Computed values

- Zr2Pt3S2Se8 (space group No. 164), P-for-S substitution (P_S), 1-in-6 replacement: PBE+D3(BJ) length of lattice vector a 3.722 Å, c lattice constant 26.53 Å, average distance from the dopant site to its 3 nearest neighbors 2.561 Å, relative change in volume per atom -1.178 %
- Ti8Al4CN3 (space group P-3m1), Ga substituting for Al (site 1 of 2), 25% Ga: r²SCAN length of lattice vector a 3.006 Å, c lattice constant 27.07 Å, average distance from the dopant site to its 12 nearest neighbors 2.899 Å, relative change in volume per atom -0.355 %
- InAs, (110) surface slab, ≈13 Å thick, As → Sb substitution at the outermost As sites: HSE E_vac − E_CBM 3.88 eV
- chalcopyrite CuGaSe2, (110) surface, thickness t = 5.9 Å: DFT-LDA surface energy 0.51 J/m^2
- MoTaTe4 (space group No. 187), Cr-for-Mo substitution (Cr_Mo), 1-in-4 replacement: DFT-LDA (remark: doubtful: the cells may differ in a second way, such as a distortion that only some of them made, so their differences needn't come from the stated change) DOS within ~0.4 eV of E_F 0.454 states/eV per atom
- CuGaI3Br (space group No. 8): PET-OMAD-S (machine-learned potential) (remark: doubtful: it includes the strain energy of another functional's geometry) energy of mixing ΔE_mix (reference states: CuGaBr4 and CuGaI4, both in space group C2/m) 2.340 meV atom⁻¹
- Fe4O3F5 (space group No. 38): GGA-PBE DOS within ~0.4 eV of E_F 0.375 states/eV per atom, spin polarization near the Fermi level -3.60 %, largest atomic spin magnetic moment 3.759 Bohr magnetons
- HgSe, (110) film, about 9 Å thick, with Te for the outermost Se: HSE calculated electronic band gap 1.17 eV
- ordered Zr0.5Hf0.5O2 (space group No. 59): DFT-LDA E_form -3.87 eV atom⁻¹
- face-centered cubic Ag, (001) surface, thickness t = 10.3 Å: GGA-PBEsol average nearest-neighbor distance 2.844 Å, z_max − z_min of the slab's atomic positions 8.033 Å, shortest interatomic distance 2.838 Å
- NiAs-type NiBi: WC DOS within ~0.4 eV of E_F 0.614 states/eV per atom
- Sc5InN6 (space group No. 12), (100) surface, thickness t = 14.3 Å: GGA-PBEsol surface energy 2.84 J/m^2
- IrCoNiSi6 (space group P3m1), (11-20) surface, 3.9 Å film: DFT-LDA DOS within ~0.2 eV of E_F 0.427 states/eV per atom
- FeCu4Al5 (space group No. 123), (101) surface, thickness t = 5.7 Å: DFT-LDA (remark: doubtful) DOS within ~0.2 eV of E_F 0.559 states/eV per atom
- AlCl3 (space group No. 12), nanosheet, 3-layer-thick film: optB88-vdW E_vac − E_CBM 2.91 eV
- vacancy-ordered double perovskite Rb2TiCl6 (space group Fm-3m), (111) surface, 5.9 Å film: DFT-LDA calculated lowest direct band-gap energy E_dir 2.206 eV
- ordered In0.5Al0.5As0.5Sb0.5 (space group No. 160), neutral vacant As site (Va_As), 28-atom supercell, referenced to the pure elements: PET-MAD-S 1.6 (machine-learned potential) ΔE_f 1.10 eV
- W2Re (space group No. 69), (001) surface, thickness t = 6.6 Å: GGA-PBEsol work function 4.94 eV
- Y3In2N5 (space group No. 166), (11-20) surface, thickness t = 3.4 Å: GGA-PBE E_vac − E_VBM 3.63 eV
- ordered Ga0.75Al0.25As (space group No. 25), In-for-Ga substitution (In_Ga) (site 2 of 2), 1-in-12 replacement: DFT-LDA calculated largest spacing between adjacent energy levels near the Fermi level 0.686 eV, calculated energy of the lowest unoccupied state relative to the highest occupied state 0.686 eV [lab value: Ga0.75Al0.25As (alloy, F-43m): band gap 1.81 eV (film, 300 K, direct, reflectivity)]
- Ga3PAsSb (space group No. 156), (11-20) surface, thickness t = 4.1 Å: GGA-PBEsol E_vac − E_CBM 3.80 eV
- rock-salt CdS (space group No. 225), (110) surface, thickness t = 5.7 Å: GGA-PBEsol work function 4.91 eV [lab value: CdS (P63mc): work function 5.01 eV]
- BeCl2 (space group No. 164), nanosheet, 2-layer-thick film: r2SCAN+D4 E_vac − E_VBM 8.00 eV
- FeCoNi (space group No. 156), neutral Ni on the Fe site (Ni_Fe), +1.5% biaxial strain in the (0001) plane, 27-atom supercell: GGA-PBE average outward displacement of the defect's nearest neighbors -0.011 Å, largest atomic shift in the host crystal 0.019 Å
- Mo3Sb7 (space group Im-3m), Ge substituting for Sb (7-fold site), 1 in 28: GGA-PBEsol substitution energy 0.53 eV
- CaMgH4 (space group No. 11): PBE+D4 one-third of the trace of the high-frequency dielectric tensor 4.558, zero-frequency electronic refractive index (directional average) 2.135
- Al2BAs3 (space group No. 156): HSE calculated largest spacing between adjacent energy levels near the Fermi level 1.072 eV, calculated energy of the lowest unoccupied state relative to the highest occupied state 1.072 eV
- Ge9Si5 (space group No. 8), As-for-Si substitution (As_Si) (site 2 of 5), 1-in-15 replacement: GGA-PBEsol (remark: doubtful) calculated energy of the lowest unoccupied state relative to the highest occupied state 0.000 eV
- WMoSe2S2 (space group P3m1), neutral Se vacancy (site 3 of 4), 36-atom cell: rVV10 calculated largest spacing between adjacent energy levels near the Fermi level 0.366 eV, calculated energy of the lowest unoccupied state relative to the highest occupied state 0.366 eV [lab value: WMoSe2S2 (alloy, P63/mmc): optical gap 1.74 eV (nanostructure, UV-Vis absorbance)]
- CuPt-ordered GaAs0.5Sb0.5, (11-20) surface, thickness t = 6.4 Å: GGA-PBE E_vac − E_VBM 4.80 eV
- YAl2N3 (space group No. 164), (10-10) surface, thickness t = 13.4 Å: r²SCAN (remark: doubtful: it includes the strain energy of another functional's geometry) surface energy 2.05 J/m^2
- GaAl4As5 (space group R3m): GGA-PBE average volume per atom 23.6 Å³/atom